Formula & Symmetry & Theory & Mean atomic volume [Å3/atom] & experiment \\
\hline
Ag₂GaS₄Zn & #82 & r2SCAN meta-GGA & 21 & - \\
LaP₂RbS₆ & #14 & r2SCAN+rVV10 & 25 & - \\
GaNTaTi & #187 & r2SCAN meta-GGA & 13 & - \\
Br₈Fe₂Sb & #12 & r2SCAN+U+rVV10 & 31 & - \\
C₁₄H₈Br₂F₂O₂ & #14 & r2SCAN+rVV10 & 11 & - \\
Ni4BP & P4/mmm & r2SCAN meta-GGA & 10 & - \\
Sc2Rh5SiB2 & P4/mbm & r2SCAN meta-GGA & 13 & - \\
CrGa₅Y & #123 & r2SCAN meta-GGA & 18 & - \\
FePd₂Pt & #11 & r2SCAN meta-GGA & 15 & - \\
C₁₀H₁₀Cl₂N₂ & #2 & r2SCAN+rVV10 & 11 & volume 11.38 Å³/atom (297 K, diffraction) \\
GeLaNi & #187 & r2SCAN meta-GGA & 21 & - \\
CrMoS₄ & #187 & r2SCAN+rVV10 & 18 & - \\
BaO₁₃Si₃Y₄ & #173 & r2SCAN meta-GGA & 13 & - \\
HfMgZn₆ & #38 & r2SCAN meta-GGA & 16 & - \\
Al₅Zr₃ & #139 & r2SCAN meta-GGA & 18 & - \\
Ba₂Nb₄O₁₈Ti₃ & #14 & r2SCAN meta-GGA & 13 & - \\
AgO₈Ta₃ & #72 & r2SCAN meta-GGA & 11 & - \\
cubic AgCl₆CrCs₂ & - & r2SCAN+U+rVV10 & 26 & - \\
AlHf₆Sn & #123 & r2SCAN meta-GGA & 21 & - \\
C₉H₅BrO₂ & #4 & r2SCAN+rVV10 & 11 & volume 11.31 Å³/atom (193 K, diffraction) \\
Ag₃CuI₄ & #121 & r2SCAN+rVV10 & 32 & - \\
Al₃CuRh₄ & #47 & r2SCAN meta-GGA & 13 & - \\
CaLiSb & #62 & r2SCAN meta-GGA & 25 & - \\
Al₂AuSc₂ & #127 & r2SCAN meta-GGA & 19 & - \\
AuBrFr₂ & #166 & r2SCAN+rVV10 & 49 & - \\
F₇Na₃Rh & #8 & r2SCAN meta-GGA & 13 & - \\
K₄NaO₁₂Pu₃ & #229 & r2SCAN meta-GGA & 16 & - \\
Ag₃Cl₇Sn & #8 & r2SCAN+rVV10 & 24 & - \\
PtSrTe & #194 & r2SCAN+rVV10 & 26 & - \\
AlLa₃MnSe₇ & #173 & r2SCAN+rVV10 & 26 & - \\
Am₂ClO₂ & #164 & r2SCAN meta-GGA & 19 & - \\
Ba₂BiO₁₁V₃ & #14 & r2SCAN meta-GGA & 15 & volume 15.39 Å³/atom (diffraction) \\